First-principles data

At the DFT (PBEsol) level, Ta1 W3 (Immm) (+1% biaxial strain in the (001) plane) shows a DOS near E_F (about ±0.2 eV) of 0.373 states/eV per atom, a ⟨v_F⟩ of 7.760 10⁵ m/s, a strain-induced change in total energy of 4.718 meV per atom and an avg. in-plane stress (+ = tension) of 4.647 GPa.
At the HSE06 hybrid DFT level, O4 Pd1 Ru1 (Cmmm) shows a V/N of 10.4 A^3/atom.
At the rVV10 level, S6 Sn3 Te2 W1 (P3m1) shows a DOS near E_F (about ±0.4 eV) of 0.285 states/eV per atom.
At the DFT (PBEsol) level, Ba1 S1 Se3 Sr5 Te2 (Cm) (-2.4% uniaxial strain along [100]) shows a strain-induced change in total energy of 4.965 meV per atom and a tension-positive uniaxial stress of -2.119 GPa.
At the HSE12 level, Au1 Ni2 Sn2 (P3m1) (at 6 GPa) shows a calculated VBM–CBM gap of 0.00 eV.
According to r2SCANh, As1 Cu1 Na2 (Cmcm) has a V/N of 20.7 A^3/atom.
At the r2SCAN meta-GGA level, Cl4 F2 K1 Rb1 Si1 (Cm) shows a crystallographic density D_x of 2.562 g cm⁻³, an average nearest-neighbour interatomic distance of 2.221 Å, a lattice parameter a of 11.27 Å, a unit cell dimension b of 6.935 Å, a lattice parameter β (conventional cell) of 126.9 ° and an average distance from Rb to its 11 nearest neighbors of 3.349 Å.
At the AM05 level, BaAu2Sn2 (I4/mmm) (remark: doubtful: it relaxed to a cell whose proportions differ from the given one's by over 8%; without LO-TO splitting) shows an ω_max(Γ) of 136 cm^-1.
According to HSE12s, NiAs-type TiAs (+3% shear strain between [11-20] and [1-100]) has a DOS near E_F (about ±0.2 eV) of 0.576 states/eV per atom and a ⟨v_F⟩ of 3.150 10⁵ m/s.
At the HSE06 hybrid DFT level, hexagonal InGaO3 (+0.8% biaxial strain in the (11-20) plane) shows a calculated direct gap E_g,dir of 3.398 eV. In experiments on unstrained InGaO3 (β-Ga2O3 type, C2/m), the band gap is 3.3 eV (approximate).
At the optB88-vdW level, Ca1 N4 Sr1 (C2) shows a V/N of 14.2 A^3/atom.
At the HSE06 hybrid DFT level, Ca4 Ir1 N4 Rh2 Ru1 (Fmmm) shows a calculated VBM–CBM gap of 0.00 eV.
At the DFT (PBEsol) level, Na3H2F (Immm) shows a speed of sound (shear waves, polycrystal) of 3.497 km/s and an elastic Debye temperature θ_D of 485.9 K.
According to rVV10, Ge1 Hg3 Se4 (C2) (remark: doubtful) has an electron band mass of 0.56 m₀.
According to DFT (PBEsol), Ta2NiIrPt2Zn2 (C222) (+1.6% biaxial strain in the (001) plane, other dimensions held) (remark: without LO-TO splitting) has an ω_max(Γ) of 215 cm^-1.
At the DFT (PBEsol) level, As4 Ga2 In3 Sb1 (R3m) (+2% biaxial strain in the (0001) plane) shows a V/N of 28.0 A^3/atom.
At the SCAN+rVV10 level, SrO2 (C2/c) (at 5 GPa) (remark: doubtful) shows a V/N of 13.1 A^3/atom. Experimentally, SrO2 (I4/mmm) at ambient pressure has a volume of 13.76 Å³/atom (diffraction).
According to r2SCAN meta-GGA, Mo1 Si2 Ti3 (P-3m1) (on the lattice of Ti3MoAl2) has a calculated VBM–CBM gap of 0.00 eV.
At the HSE06 hybrid DFT level, Al2 Ge1 O6 Zn1 (R3) (on the lattice of Sc2ZnGeO6) shows a wavenumber of the lowest-lying optical phonon at the Brillouin zone centre (negative if imaginary) of 49.86 cm^-1.
At the r2SCAN+rVV10 level, Ni1 Rh3 (P-6m2) (remark: not the ground state; doubtful) shows a basal-plane ρλ of 4.969 10⁻¹⁶ Ω m² and a c-axis resistivity scaling figure of merit (ρ_0λ) of 4.035 10⁻¹⁶ Ω m².
At the MACE-MPA-0+D3(BJ) (machine-learned potential) level, Br1 Cl2 I1 (P-1) (at 8 GPa) shows a V/N of 24.4 A^3/atom.
According to PET-OMAD-S (machine-learned potential), Cd1 Pt4 (R-3m) (remark: without LO-TO splitting) has an ω_max(Γ) of 183 cm^-1.
According to HSE06 hybrid DFT, C1 Mo2 (P-3m1) has a wavenumber of the lowest-lying optical phonon at the Brillouin zone centre (negative if imaginary) of 203.4 cm^-1.
At the HSE06 hybrid DFT level, Cd1 Sn1 Te4 Zn2 (I-4) shows a heat of formation of -0.40 eV atom⁻¹.